PBE+U gives MoCoLiO4 (P4_122) a lattice constant a of 6.066 Å and a lattice constant c of 8.539 Å.

DFT-PBEsol predicts that ordered Si1.5Ge0.5C (Cm) (at 6 GPa) has a lattice constant a of 16.81 Å, a lattice constant b of 2.866 Å, a lattice constant c of 6.623 Å, a density of 3.998 g/cm³, a mean distance to the nearest neighbour of 1.888 Å and a shortest distance from Si to its first shell of neighbours of 1.819 Å.

DFT-r2SCAN gives Nb6CN2 (P-3m1) (-3% biaxial strain in the (0001) plane) a lattice constant a of 3.036 Å, a lattice constant c of 15.06 Å, a density of 8.254 g/cm³, a mean distance to the nearest neighbour of 2.165 Å, a shortest distance from N to its first shell of neighbours of 2.163 Å and a longest distance from N to its first shell of neighbours of 2.164 Å.

DFT-PBE gives Zn5CdS6 (Cm) (+1.6% biaxial strain in the (100) plane) a lattice constant a of 20.09 Å, a lattice constant b of 3.955 Å, a lattice constant c of 6.497 Å, a density of 4.064 g/cm³, a mean distance to the nearest neighbour of 2.380 Å and a shortest distance from S to its first shell of neighbours of 2.338 Å.

PBE+U predicts that MnK3Rb3O4 (P6_3mc) has a lattice constant a of 8.841 Å and a lattice constant c of 6.988 Å.

DFT-PBEsol gives AgAuCu2 (Pmm2) (-0.5% biaxial strain in the (001) plane) a lattice constant a of 2.737 Å, a lattice constant b of 4.310 Å, a lattice constant c of 4.847 Å, a density of 12.54 g/cm³, a mean distance to the nearest neighbour of 2.677 Å and a shortest distance from Ag to its first shell of neighbours of 2.682 Å.

PBE+U gives MnAgScO4 (Pmc2_1) a lattice constant a of 3.057 Å, a lattice constant b of 11.08 Å and a lattice constant c of 9.432 Å.

DFT-PBE gives Ca2Fe21B6 (Fm-3m) a lattice constant a of 10.83 Å.

DFT-PBEsol predicts that Sn8AuPd (C222) (+2% biaxial strain in the (001) plane) has a lattice constant a of 6.594 Å, a lattice constant b of 11.73 Å, a lattice constant c of 6.387 Å, a density of 8.421 g/cm³, a mean distance to the nearest neighbour of 2.808 Å and a shortest distance from Pd to its first shell of neighbours of 2.795 Å.

DFT-PBEsol predicts that AuSn2Sb2 (Aea2) (+2% biaxial strain in the (001) plane) has a lattice constant a of 6.698 Å, a lattice constant b of 12.31 Å, a lattice constant c of 6.275 Å, a density of 8.704 g/cm³, a mean distance to the nearest neighbour of 2.847 Å and a shortest distance from Au to its first shell of neighbours of 2.846 Å.

DFT-PBEsol gives Ga4In3P7 (R3m) a lattice constant a of 3.976 Å, a lattice constant c of 68.50 Å, a density of 4.464 g/cm³ and a mean distance to the nearest neighbour of 2.400 Å.

DFT-PBE gives Pb2Cd2CuAu (F222) (+3% uniaxial strain along [001]) a lattice constant a of 5.361 Å, a lattice constant b of 9.972 Å, a lattice constant c of 10.53 Å, a density of 10.62 g/cm³, a mean distance to the nearest neighbour of 2.908 Å and a shortest distance from Pb to its first shell of neighbours of 3.093 Å.

DFT-PBE predicts that InPd5As (P4/mmm) (+2% biaxial strain in the (001) plane) has a lattice constant a of 4.132 Å, a lattice constant c of 6.942 Å, a density of 10.11 g/cm³, a mean distance to the nearest neighbour of 2.634 Å, a shortest distance from As to its first shell of neighbours of 2.539 Å and a longest distance from As to its first shell of neighbours of 2.539 Å. In experiments on unstrained InPd5As (P4/mmm), a = 3.986, c = 6.981 Å (powder XRD).

rev-vdW-DF2 gives ordered MoS0.5Te1.5 (P3m1) a lattice constant a of 3.438 Å, a lattice constant c of 13.61 Å, a density of 7.231 g/cm³, a mean distance to the nearest neighbour of 2.632 Å, a shortest distance from Mo to its first shell of neighbours of 2.458 Å and a longest distance from Mo to its first shell of neighbours of 2.734 Å.

DFT-r2SCAN gives In4PAs2Sb (P3m1) (P3m1 order with 40% unlike pairs) a lattice constant a of 4.352 Å, a lattice constant c of 14.35 Å, a density of 5.377 g/cm³ and a mean distance to the nearest neighbour of 2.641 Å.

DFT-PBEsol predicts that ordered W0.6Mo0.4 (Fmmm) (-3% biaxial strain in the (001) plane) has a lattice constant a of 3.051 Å, a lattice constant b of 4.318 Å, a lattice constant c of 22.84 Å, a density of 16.41 g/cm³, a mean distance to the nearest neighbour of 2.644 Å and a shortest distance from Mo to its first shell of neighbours of 2.644 Å.

DFT-PBEsol gives Sc2AlN3 (Immm) a lattice constant a of 3.061 Å, a lattice constant b of 4.419 Å, a lattice constant c of 9.157 Å, a density of 4.261 g/cm³ and a mean distance to the nearest neighbour of 2.126 Å.

DFT-r2SCAN gives FeTi4S8 (C2/m) a lattice constant a of 11.10 Å, a lattice constant b of 6.803 Å, a lattice constant c of 8.023 Å, a density of 3.786 g/cm³, a mean distance to the nearest neighbour of 2.350 Å and a β of the conventional cell of 133.1 °.

DFT-r2SCAN gives O3-potassium chromium disulfide (-3.6% biaxial strain in the (0001) plane) a lattice constant a of 3.517 Å, a lattice constant c of 21.73 Å, a density of 3.322 g/cm³, a mean distance to the nearest neighbour of 2.581 Å, a shortest distance from K to its first shell of neighbours of 3.080 Å and a longest distance from K to its first shell of neighbours of 3.080 Å. When unstrained KCrS2 (F5_1, R-3m) is measured, a = 3.602, c = 21.15 Å.

DFT-PBEsol gives cubic double perovskite OsCaBa2O6 (+1% biaxial strain in the (111) plane) (remark: not the ground state) a lattice constant a of 8.352 Å, a density of 6.853 g/cm³, a mean distance to the nearest neighbour of 2.156 Å, a shortest distance from Ba to its first shell of neighbours of 2.912 Å, a longest distance from Ba to its first shell of neighbours of 2.976 Å and a strain normal to the (111) plane of -0.931 %. Measurements on unstrained OsCaBa2O6 (double perovskite, Fm-3m) find a = 8.319 Å.

DFT-PBE predicts that NbLa3O7 (Cmcm) (-4.5% uniaxial strain along [100]) has a lattice constant a of 10.69 Å, a lattice constant b of 7.778 Å, a lattice constant c of 7.947 Å, a density of 6.250 g/cm³, a mean distance to the nearest neighbour of 2.161 Å and a shortest distance from La to its first shell of neighbours of 2.339 Å. As measured, NbLa3O7 (Cmcm) has a = 11.176, b = 7.639, c = 7.761 Å (polycrystal, X-ray diffraction, on the paper's own axes).

DFT-PBEsol predicts that Si5C4Ge (P3m1) (at 8 GPa) has a lattice constant a of 3.014 Å, a lattice constant c of 14.47 Å, a density of 3.808 g/cm³, a mean distance to the nearest neighbour of 1.911 Å, a shortest distance from C to its first shell of neighbours of 1.847 Å and a longest distance from C to its first shell of neighbours of 1.890 Å.

DFT-PBEsol predicts that platinum (Fm-3m) (at 4.5 GPa) has a lattice constant a of 3.897 Å, a density of 21.89 g/cm³, a mean distance to the nearest neighbour of 2.756 Å, a shortest distance from Pt to its first shell of neighbours of 2.756 Å, a longest distance from Pt to its first shell of neighbours of 2.756 Å and a change in volume of -1.480 %. In experiments on Pt (fc cubic, Fm-3m) at ambient pressure, the density is 21.5 g/cm³ (293 K). In experiments on Pt (fcc, Fm-3m) at ambient pressure, a = 3.924 Å.

PBE+D3(BJ) predicts that TaSbCl (P3m1) (at 4 GPa) has a lattice constant a of 3.109 Å, a lattice constant c of 7.208 Å, a density of 9.306 g/cm³, a mean distance to the nearest neighbour of 2.653 Å, a shortest distance from Sb to its first shell of neighbours of 2.943 Å and a longest distance from Sb to its first shell of neighbours of 3.109 Å.